First-principles data

| crystal | symmetry | system | method | remark | average volume per atom [Å³ per atom] | measured |
|---|---|---|---|---|---|---|
| monoclinic SnSi₅C₆ | #8 | biaxial ε∥ = -2.4%, (001) plane | MACE-MPA-0 (machine-learned potential) | - | 11 | - |
| monoclinic MgHgAs₂O₇ | #5 | - | PBE+D3 | doubtful: the cell isn't fully relaxed | 13 | - |
| cubic Laves phase YIr₂ | - | biaxial ε∥ = -1%, (001) plane | PET-MAD-S 1.6 (machine-learned potential) | - | 18 | unstrained YIr2 (Fd-3m): volume = 17.58 Å³/atom (diffraction) |
| monoclinic ordered Hf₀.₇₅Zr₀.₂₅Se₂ | #10 | - | PET-MAD-S 1.6+D3(BJ) (machine-learned potential) | - | 25 | - |
| rhombohedral IrCoSi₄ | #166 | at p = 16 GPa | PBEsol | - | 13 | - |
| calcite-type scandium orthoborate | - | - | PBE | - | 10 | volume = 9.93 Å³/atom (diffraction) |
| tetragonal Ca₂TiGeAs₄ | #82 | - | PET-OMAD-S (machine-learned potential) | - | 25 | - |
| orthorhombic ordered Zr₀.₅Ti₀.₅O₂ | #65 | biaxial ε∥ = -1%, (001) plane | PET-MAD-S 1.6 (machine-learned potential) | - | 11 | - |
| trigonal ordered Ge₀.₈₇₅Sn₀.₁₂₅ | #156 | biaxial ε∥ = +3%, (0001) plane | GFN1-xTB (tight binding) | - | 26 | - |
| orthorhombic ordered InSe₀.₅S₀.₅ | #31 | - | PBEsol+D3(BJ) | doubtful: it relaxed to a cell whose proportions differ from the given one's by over 8% | 23 | - |
| tetragonal gallium(III) antimonide | #123 | at p = 1.5 GPa | PBEsol | - | 22 | - |
| orthorhombic Fe₂CoPt | #47 | - | PBEsol | - | 12 | - |